[DFT-r2SCAN] MgIr2Si (Cmcm, orthorhombic): bulk modulus K = 198 GPa
[DFT-r2SCAN] Sr3Ni3Si7 (Amm2, orthorhombic): bulk modulus K = 92 GPa
[DFT-r2SCAN] BaSr2RuO5 (Immm, orthorhombic): bulk modulus K = 118 GPa
[DFT-r2SCAN] VNiAs (P-62m, hexagonal): bulk modulus K = 156 GPa
[DFT-r2SCAN] BaHf(BO3)2 (R-3, rhombohedral): bulk modulus K = 100 GPa
[r²SCAN+U] NiGeF6 (P-31c, trigonal): bulk modulus K = 60 GPa
[DFT-r2SCAN] BaZn2Ti2O7 (Imm2, orthorhombic): bulk modulus K = 107 GPa
[DFT-r2SCAN] Y3Fe7Co2 (R-3m, rhombohedral): bulk modulus K = 112 GPa
[DFT-r2SCAN] LaAgGa3 (I-4m2, tetragonal): bulk modulus K = 82 GPa
[DFT-r2SCAN] LaIr2Zn2 (P4/mmm): bulk modulus K = 130 GPa
[DFT-r2SCAN] CrB-type manganese monoboride: bulk modulus K = 254 GPa
[r²SCAN+rVV10] AgIn3As2Se2 (P-4m2, tetragonal): bulk modulus K = 56 GPa
[DFT-r2SCAN] zircon-type holmium orthovanadate: bulk modulus K = 148 GPa [experiment: bulk modulus 143 GPa (powder, high-pressure X-ray diffraction in argon)]
[r²SCAN+U] usovite-type Ba2CaCuV2F14: bulk modulus K = 57 GPa
[r²SCAN+rVV10] SiCl4 (silicon tetrachloride) (P21/c, monoclinic): bulk modulus K = 8 GPa
[r²SCAN+rVV10] KLiThS3 (Cmcm, orthorhombic): bulk modulus K = 34 GPa